First-principles data

Q: What does PBE give for a sheet of ordered W$_{0.5}$Mo$_{0.5}$S$_{2}$ (at the lattice parameters of WMoSe$_{4}$)?
A: The mean distance to the nearest neighbour is 2.444 Å, the height between the outermost atoms is 3.048 Å and the mean distance from the S site to its 3 nearest neighbours is 2.449 Å.

Q: What does SevenNet-l3i5 (machine-learned potential) give for SZr (P4/nmm) ((001)-plane biaxial strain: -0.75%)?
A: The volume is 18.0 Å³/atom.
Measurements on unstrained SZr (P4/nmm) find a volume of 19.88 Å³/atom (diffraction).

Q: What does MEAM (force field) give for MnFe3 (Pm-3m) (+1% biaxial strain in the (001) plane)?
A: The volume is 12.0 Å³/atom.

Q: What does LAK give for IrAl2 (P4/mmm)?
A: The density of states within about 0.2 eV of the Fermi level is 0.251 states/eV per atom and the mean Fermi velocity is 10.35 10⁵ m/s.

Task: estimate the RPBE result for Br$_{8}$PdPt (Imm2) (remark: without LO-TO splitting).
Answer: highest zone-center phonon 221 cm-1

Task: estimate the PBE result for ordered In$_{0.5}$Al$_{0.5}$Sb (P3m1).
Answer: volume 33.2 Å³/atom

Task: estimate the LDA result for AlGa$_{2}$Sb$_{3}$ (P3m1).
Answer: volume 28.0 Å³/atom

Task: estimate the CHGNet 0.3.0 (machine-learned potential) result for Nb2InC MAX phase (P63/mmc).
Answer: volume 16.2 Å³/atom

Task: estimate the LDA result for L21 Cu$_{2}$InLa (uniaxial strain ε = -4.5% along [111]).
Answer: density of states within about 0.2 eV of the Fermi level 0.362 states/eV per atom, mean Fermi velocity 5.117 10⁵ m/s, energy relative to the unstrained cell 11.06 meV/atom and uniaxial stress, positive in tension -4.834 GPa

Q: What does PBEsol give for Hg4S2TeSe (P-4m2) (+1.2% biaxial strain in the (110) plane)?
A: The volume is 28.7 Å³/atom.

Task: estimate the r2SCAN result for Bi$_{2}$ClLaO$_{4}$ (P4/mmm).
Answer: lowest optical phonon at the zone centre (negative if imaginary) 51.81 cm⁻¹

Task: estimate the SevenNet-l3i5+D3(BJ) (machine-learned potential) result for GeO$_{8}$SiZn$_{4}$ (I$\bar{4}$) (uniaxial strain ε = +0.75% along [001]).
Answer: energy relative to the unstrained cell 0.153 meV/atom and uniaxial stress, positive in tension 0.557 GPa